DFT results

Calculations on tetragonal MgNa₂SnTe₄ in I4̄, No. 82 with PET-OMat-S (machine-learned potential) (remark: doubtful: it relaxed to a cell whose proportions differ from the given one's by over 8%) yield a cell volume per atom of 39.1 Å³ per atom. Calculations on tetragonal HfZrTi₂Ni₂Ru₂ in P4̄m2, No. 115 with SevenNet-l3i5 (machine-learned potential) yield a cell volume per atom of 15.8 Å³ per atom. Calculations on NiZrO3 in R-3 with rigid-ion Morse (force field) yield a cell volume per atom of 11.7 Å³ per atom. With DFT-LDA, we obtain for orthorhombic BaGeBi₂ in Cmcm, No. 63 a cell volume per atom of 30.6 Å³ per atom. With rVV10, we obtain for rhombohedral C₄Br₆ in R3̄m, No. 166 (at 4.5 GPa) a cell volume per atom of 21.2 Å³ per atom. With DFT (PBEsol), we obtain for trigonal CoNiV₂Sb₄ in P3̄m1, No. 164 a cell volume per atom of 17.8 Å³ per atom. Calculations on hexagonal NbSe₂ (niobium diselenide) in P6₃mc, No. 186 with rev-vdW-DF2 yield a cell volume per atom of 21.7 Å³ per atom. When NbSe2 (P-6m2) is measured, the volume is 21.56 Å³/atom (diffraction). With rigid-ion Morse (force field), we obtain for α-strontium metasilicate (+1.2% strain applied along the [010] axis) a cell volume per atom of 15.4 Å³ per atom. As measured, unstrained SrSiO3 (C2/c) has a volume of 14.87 Å³/atom (293 K, diffraction). With DFT (PBEsol), we obtain for rhombohedral HgIn₄Sb₄Se in R3m, No. 160 a cell volume per atom of 33.6 Å³ per atom. With HSE06 hybrid DFT, we obtain for orthorhombic LiCuZnHfS₄ in P222, No. 16 (+2% strain applied along the [010] axis) a cell volume per atom of 20.8 Å³ per atom. Calculations on NiCo4Ge2 in R-3m with SevenNet-l3i5 (machine-learned potential) yield a cell volume per atom of 12.4 Å³ per atom. Calculations on hexagonal NbMo₂Se₄Te₂ in P6̄m2, No. 187 (+1.6% strain applied along the [112̄0] axis) with rev-vdW-DF2 yield a cell volume per atom of 23.1 Å³ per atom. Calculations on 2H-LiTaS₂ (-1.5% strain applied along the [11̄00] axis) with r2SCAN meta-GGA yield a cell volume per atom of 15.5 Å³ per atom. With HSE06 hybrid DFT, we obtain for trigonal Cd₅BeS₅Te in P3m1, No. 156 a cell volume per atom of 25.2 Å³ per atom. Calculations on cubic Heusler Mn₃Ge with SevenNet-l3i5 (machine-learned potential) yield a cell volume per atom of 11.7 Å³ per atom. Calculations on rhombohedral Hf₂V₃Cu in R3̄m, No. 166 with r2SCAN meta-GGA yield a cell volume per atom of 15.8 Å³ per atom. With DFT (PBEsol), we obtain for ZrMnPt2 in I-4m2 (spins parallel) a cell volume per atom of 15.8 Å³ per atom. With HSE06 hybrid DFT, we obtain for monoclinic LaSc₃As₄Se₄ in Pm, No. 6 (biaxially strained by +1.5% in the (010) plane) a cell volume per atom of 21.5 Å³ per atom. Calculations on Be2HgSSe2 in Cmc21 with DFT (PBEsol) yield a cell volume per atom of 19.1 Å³ per atom. Calculations on Mg2Zn2S3Se in R3m with r2SCAN meta-GGA yield a cell volume per atom of 21.8 Å³ per atom. Calculations on tetragonal LiLa₂AuO₂S₂ in P4̄m2, No. 115 with HSE12s yield a cell volume per atom of 17.9 Å³ per atom. Calculations on rhombohedral LiAlSe₂ (lithium aluminum selenide) in R3m, No. 160 with r2SCAN meta-GGA yield a cell volume per atom of 23.0 Å³ per atom. Calculations on orthorhombic Gd₂B₃C₂ in Cmmm, No. 65 (-0.75% strain applied along the [001] axis) with CHGNet 0.3.0 (machine-learned potential) yield a cell volume per atom of 12.3 Å³ per atom. With MACE-MPA-0 (machine-learned potential), we obtain for monoclinic LaY₃Ge₂Mo₂O₁₆ in C2, No. 5 a cell volume per atom of 12.8 Å³ per atom.